HSE gives YSc2GaN4 (I4/mmm) a theoretical band gap of 1.55 eV.
HSE predicts that an ultrathin sheet of SnSb2Se2Te2 (R3m) (thickness 1 layer) has a theoretical band gap of 0.55 eV.
GGA-PBE gives the (110) CoPtAl2 surface (P4/mmm) (8.5 Å slab) a theoretical band gap of 0.00 eV.
GGA-PBEsol gives Bi2O2Te (Fmmm) a theoretical band gap of 0.00 eV.
Experimentally, HInO2 (Pmn21) has an optical gap of 3.7 eV (at an unstated temperature, by diffuse reflectance, on a powder). PBE0@PBE predicts that the (100) HInO2 surface (Pmn21) (6.7 Å slab) has a theoretical band gap of 4.07 eV.
In experiments on bulk CdS (sphalerite, F-43m), the band gap is 2.42 eV (298 K). HSEsol gives the (110) surface plane of hawleyite (CdS) (4.1 Å slab) a theoretical band gap of 3.04 eV.
HSE06@PBE gives In2GaAl3P6 (P31m) a theoretical band gap of 2.25 eV.
In the lab, bulk PbSbO2Br (alloy, I4/mmm) shows a band gap of 2.67 eV (UV/Vis diffuse reflectance). HSE predicts that the (100) PbSbO2Br surface (I4mm) (5.9 Å slab) has a theoretical band gap of 1.88 eV.